First-principles data

DFT-HSE06 gives BLiMgN2 in I-4m2 a calculated largest spacing between adjacent energy levels near the Fermi level of 3.839 eV and a calculated gap between the highest occupied and lowest unoccupied levels of 3.839 eV. DFT-HSE06 predicts that Ca substituting for Zn (site 2 of 2) in 4H-ZnS in P63mc (1 in 16) has a calculated largest spacing between adjacent energy levels near the Fermi level of 3.327 eV and a calculated gap between the highest occupied and lowest unoccupied levels of 3.327 eV. In experiments on undoped ZnS (4H, P63mc), the band gap is 3.85 eV. DFT-HSE06 gives a Cl substitutional on O (Cl(O)) (4-fold site) in AsBiMg2O6 in Cmcm (substitution level 1/24) a calculated largest spacing between adjacent energy levels near the Fermi level of 4.098 eV and a calculated gap between the highest occupied and lowest unoccupied levels of 0.000 eV. PBEsol0 gives Al4AsInSb4 in R3m a calculated largest spacing between adjacent energy levels near the Fermi level of 1.221 eV and a calculated gap between the highest occupied and lowest unoccupied levels of 1.221 eV. DFT-HSE06 gives a neutral Sr-on-Mn antisite in Sr2MnS2F2 in P-4m2 (28-atom cell) a calculated largest spacing between adjacent energy levels near the Fermi level of 3.780 eV, a calculated gap between the highest occupied and lowest unoccupied levels of 3.780 eV, a total spin magnetic moment of the cell of 5 μ_B and a maximum site-projected spin moment of 4.272 μ_B. vdW-DF-C09 gives hexagonal MoTe2 a calculated largest spacing between adjacent energy levels near the Fermi level of 0.753 eV and a calculated gap between the highest occupied and lowest unoccupied levels of 0.753 eV. In experiments on it, the band gap is 0.88 eV (2H, 300 K, infrared measurement at ambient conditions). DFT-HSE06 gives In substituting for Si in Na4MgSi2Se6 in C2 (1 in 4) a calculated largest spacing between adjacent energy levels near the Fermi level of 2.188 eV, a calculated gap between the highest occupied and lowest unoccupied levels of 0.898 eV, a total spin magnetic moment of the cell of 1 μ_B and a maximum site-projected spin moment of 0.113 μ_B. When undoped Na4MgSi2Se6 (C2) is measured, the band gap is 2.85 eV (UV-vis-NIR diffuse reflectance). DFT-r2SCAN gives a S substitutional on O (S(O)) (site 5 of 8) in ScAlNb2O8 (scandium aluminum niobium oxide) in Cm (substitution level 1/32) a calculated largest spacing between adjacent energy levels near the Fermi level of 2.711 eV and a calculated gap between the highest occupied and lowest unoccupied levels of 2.711 eV. DFT-r2SCAN predicts that a Sb substitutional on S (Sb(S)) (site 2 of 3) in Mg2Pb4S3Se3 in P1 (substitution level 1/6) has a calculated largest spacing between adjacent energy levels near the Fermi level of 0.545 eV and a calculated gap between the highest occupied and lowest unoccupied levels of 0.000 eV. DFT-HSE06 gives a Pb substitutional on In (Pb(In)) (site 2 of 3) in Al3AsIn3P5 in P1 (substitution level 1/6) a calculated largest spacing between adjacent energy levels near the Fermi level of 0.683 eV and a calculated gap between the highest occupied and lowest unoccupied levels of 0.000 eV. r2SCAN+D3(BJ) gives At4Ta in C2/m a calculated largest spacing between adjacent energy levels near the Fermi level of 0.355 eV and a calculated gap between the highest occupied and lowest unoccupied levels of 0.355 eV. M06-SX gives a neutral P-on-N antisite (P(N)) (site 3 of 3) in Al3InN3P in Pm (32-atom simulation cell) a calculated largest spacing between adjacent energy levels near the Fermi level of 1.272 eV and a calculated gap between the highest occupied and lowest unoccupied levels of 1.272 eV. HISS gives a Se substitutional on O (Se(O)) in Rb2HgO2 (rubidium mercury oxide) in I4/mmm (substitution level 1/18) a calculated largest spacing between adjacent energy levels near the Fermi level of 4.189 eV and a calculated gap between the highest occupied and lowest unoccupied levels of 4.189 eV. DFT-HSE06 gives BaSrZnAs2 (barium strontium zinc arsenide) in Cmc21 a calculated largest spacing between adjacent energy levels near the Fermi level of 1.103 eV and a calculated gap between the highest occupied and lowest unoccupied levels of 1.103 eV. DFT-HSE06 gives CaCoF5 (calcium cobalt fluoride) in C2/c (remark: not the ground state) a calculated largest spacing between adjacent energy levels near the Fermi level of 4.012 eV, a calculated gap between the highest occupied and lowest unoccupied levels of 4.012 eV and a maximum site-projected spin moment of 3.322 μ_B. DFT-HSE06 gives a neutral Ba vacancy (V(Ba)) in NaBaHgSb (sodium barium mercury antimonide) in F-43m (32-atom simulation cell) a calculated largest spacing between adjacent energy levels near the Fermi level of 0.295 eV. HSE12s gives rhombohedral LaAlO3 in R-3c a calculated largest spacing between adjacent energy levels near the Fermi level of 5.759 eV and a calculated gap between the highest occupied and lowest unoccupied levels of 5.759 eV. When LaAlO3 (R-3c) is measured, the band gap is 5.6 eV (single crystal, optical measurement). DFT-HSE06 predicts that a Se substitutional on N (Se(N)) in rocksaline MgMoN2 (substitution level 1/16) (remark: doubtful) has a calculated largest spacing between adjacent energy levels near the Fermi level of 0.697 eV. BLYP gives a P substitutional on S (P(S)) (site 3 of 3) in STe in P1 (substitution level 1/12) a calculated largest spacing between adjacent energy levels near the Fermi level of 0.425 eV and a calculated gap between the highest occupied and lowest unoccupied levels of 0.000 eV. DFT-HSE06 gives SO3 in P21/c a calculated largest spacing between adjacent energy levels near the Fermi level of 7.489 eV and a calculated gap between the highest occupied and lowest unoccupied levels of 7.489 eV. r2SCAN+rVV10 predicts that V substituting for P (site 1 of 5) in BeP2 in C2/c (1 in 16) has a calculated largest spacing between adjacent energy levels near the Fermi level of 0.621 eV and a calculated gap between the highest occupied and lowest unoccupied levels of 0.621 eV. BEEF-vdW gives a neutral In vacancy (V(In)) in K3InBr4 (potassium indium bromide) in I4/mmm (32-atom simulation cell) (remark: doubtful: the moment doesn't fit the electron count, so bands are partly filled on this k-mesh) a calculated largest spacing between adjacent energy levels near the Fermi level of 2.121 eV and a calculated gap between the highest occupied and lowest unoccupied levels of 0.000 eV. DFT (LDA) gives a neutral F vacancy in AgF2H in R-3m (32-atom cell) a calculated largest spacing between adjacent energy levels near the Fermi level of 0.931 eV and a calculated gap between the highest occupied and lowest unoccupied levels of 0.000 eV. MVS gives a neutral In vacancy in ScInZnSe3 in Cmcm (36-atom cell) a calculated largest spacing between adjacent energy levels near the Fermi level of 1.357 eV and a calculated gap between the highest occupied and lowest unoccupied levels of 0.000 eV. r2SCAN+D3(BJ)-ATM+SOC predicts that Ta substituting for Zr in ZrSiC2 in P3m1 (1 in 9) has a calculated largest spacing between adjacent energy levels near the Fermi level of 0.983 eV and a calculated gap between the highest occupied and lowest unoccupied levels of 0.000 eV. r2SCAN+rVV10 gives an In substitutional on Pb (In(Pb)) in O6PbRa2Te in Fm-3m (substitution level 1/4) a calculated largest spacing between adjacent energy levels near the Fermi level of 1.323 eV and a calculated gap between the highest occupied and lowest unoccupied levels of 0.000 eV. B3PW91 predicts that a neutral Se-on-S antisite (Se(S)) (site 1 of 3) in ordered PbS0.5Se0.5 in Pm (24-atom simulation cell) has a calculated largest spacing between adjacent energy levels near the Fermi level of 1.008 eV and a calculated gap between the highest occupied and lowest unoccupied levels of 1.008 eV. When undoped PbS0.5Se0.5 (alloy, Fm-3m) is measured, the band gap is 0.33 eV (300 K). DD-RSH-CAM predicts that smirnite (Bi2O5Te) has a calculated largest spacing between adjacent energy levels near the Fermi level of 3.798 eV and a calculated gap between the highest occupied and lowest unoccupied levels of 3.798 eV. In experiments on it, the band gap is 3.21 eV. B3LYP predicts that a neutral Se-on-Te antisite (Se(Te)) (next to 3 Hg and 1 Zn) in Hg3Se2Te4Zn3 in Cm (36-atom simulation cell) has a calculated largest spacing between adjacent energy levels near the Fermi level of 0.965 eV and a calculated gap between the highest occupied and lowest unoccupied levels of 0.965 eV. HLE17 predicts that a neutral S vacancy (V(S)) (4-fold site) in CdNaS3Sb in C2/c (24-atom simulation cell) has a calculated largest spacing between adjacent energy levels near the Fermi level of 1.396 eV and a calculated gap between the highest occupied and lowest unoccupied levels of 1.396 eV. DFT-HSE06 predicts that a B substitutional on Al (B(Al)) (site 3 of 3) in In4GaAl3N8 (indium gallium aluminum nitride) in P3m1 (substitution level 1/9) has a calculated largest spacing between adjacent energy levels near the Fermi level of 1.617 eV and a calculated gap between the highest occupied and lowest unoccupied levels of 1.617 eV. PBEsol0 gives a neutral P-on-Ga antisite (site 1 of 4) in InGa3P3As in Cm (32-atom cell) (remark: doubtful) a calculated largest spacing between adjacent energy levels near the Fermi level of 1.364 eV.